When orthorhombic ZnPt2In (space group Cmcm) is calculated with HISS, the volume per atom is 15.9 Å3/atom.
When tetragonal AgCuCdSiTe4 (space group I-4) (+2% biaxial strain in the (110) plane) is calculated with DFT-HSE06, the volume per atom is 30.6 Å3/atom.
When trigonal Hg6S3Se2Te (space group P3m1) is calculated with DFT-PBEsol (remark: doubtful: two programs disagree under PBEsol), the volume per atom is 27.9 Å3/atom.
When monoclinic W7Ru (space group C2/m) is calculated with r²SCAN+SOC, the volume per atom is 15.7 Å3/atom.
We ran DFT-HSE06 on rhombohedral K2LiAs (space group R3m) and found that its volume per atom is 31.0 Å3/atom.
Measurements on unstrained WSe2 (P63/mmc) find a volume of 20.26 Å³/atom (diffraction). We ran rev-vdW-DF2 on 2H-WSe2 (space group P6_3/mmc) (+0.75% biaxial strain in the (0001) plane) and found that its volume per atom is 20.9 Å3/atom.
When trigonal Ti2Sn3C5 (space group P3m1) is calculated with DFT-PBEsol, the volume per atom is 14.5 Å3/atom.
When tetragonal RbFeIrAs2 (space group I-4m2) is calculated with optB88-vdW (remark: doubtful), the volume per atom is 22.0 Å3/atom.
When GaSe (P-6m2) is measured, the volume is 24.14 Å³/atom (diffraction). When hexagonal GaSe (space group P6_3/mmc) is calculated with r²SCAN+D3(BJ), the volume per atom is 24.2 Å3/atom.
We ran vdW-DF-cx on rhombohedral MnIrBr6 (space group R-3) and found that its volume per atom is 23.5 Å3/atom.
When monoclinic HgZnCdSe3 (space group Cc) (+2% uniaxial strain along [010]) is calculated with Stillinger-Weber (force field), the volume per atom is 26.3 Å3/atom.
We ran r²SCAN+rVV10 on ZrScAg2Ga2 (space group C2/m) and found that its volume per atom is 18.2 Å3/atom.
When hexagonal Ti2NP (space group P6_3/mmc) is calculated with MS2, the volume per atom is 12.1 Å3/atom.
When cubic AuCu4Sb (space group F-43m) is calculated with DFT-r2SCAN, the volume per atom is 14.4 Å3/atom.
We ran DFT-r2SCAN on orthorhombic La2CuAuZn4SnGe (space group Amm2) and found that its volume per atom is 20.4 Å3/atom.
When tetragonal PtAu2Al (space group I-4m2) is calculated with vdW-DF-C09, the volume per atom is 16.0 Å3/atom.
When orthorhombic ordered Sn0.25Si0.75 (space group Pmmn) is calculated with DFT-PBEsol, the volume per atom is 23.2 Å3/atom.
We ran SOGGA on rhombohedral ordered Sn0.25Ge0.75O2 (space group R-3) and found that its volume per atom is 9.3 Å3/atom.
When trigonal BaGa2Si2 (space group P-3m1) is calculated with DFT-r2SCAN, the volume per atom is 23.9 Å3/atom.
We ran rVV10 on monoclinic La2TeSeS (space group P2/m) and found that its volume per atom is 34.1 Å3/atom.
We ran mBEEF on tetragonal LaZnGa2 (space group P4/mmm) and found that its volume per atom is 21.7 Å3/atom.
In the lab, unstrained MgGeO3 (C2/c) shows a volume of 10.88 Å³/atom (293 K, diffraction). When monoclinic MgGeO3 (space group P2_1/m) (+3.6% biaxial strain in the (001) plane) is calculated with SevenNet-0+D3(BJ) (machine-learned potential), the volume per atom is 12.6 Å3/atom.
When HfVSn (space group I4/mmm) is calculated with DFT-r2SCAN, the volume per atom is 19.2 Å3/atom.
Experimentally, unstrained VIr (Cmmm) has a volume of 13.67 Å³/atom (diffraction). We ran DFT-r2SCAN on orthorhombic VIr (-0.5% uniaxial strain along [100]) and found that its volume per atom is 13.6 Å3/atom.
When triclinic MgBi2F12 (space group P-1) is calculated with PET-MAD-S 1.6+D3(BJ) (machine-learned potential), the volume per atom is 13.5 Å3/atom.
We ran SevenNet-0 (machine-learned potential) on cubic Rh3Sn (space group Pm-3m) and found that its volume per atom is 15.6 Å3/atom.
We ran HSE06+D3(BJ) on monoclinic InSiS3 (space group C2/m) and found that its volume per atom is 21.0 Å3/atom.
We ran r²SCAN+rVV10 on 1T-HfS2 and found that its volume per atom is 22.2 Å3/atom.
We ran r²SCAN+SOC on tetragonal In7PSb6 (space group I-4m2) and found that its volume per atom is 33.7 Å3/atom.
We ran MS2 on cubic Ta3Ir (space group Pm-3n) and found that its volume per atom is 16.7 Å3/atom.
We ran DFT-PBEsol on trigonal Mg6Ir2Au (space group P-3m1) and found that its volume per atom is 16.8 Å3/atom.
Measurements on GaP (F-43m) find a volume of 20.24 Å³/atom (diffraction). When zinc-blende GaP (space group F-43m) is calculated with AFQMC, the volume per atom is 20.1 Å3/atom.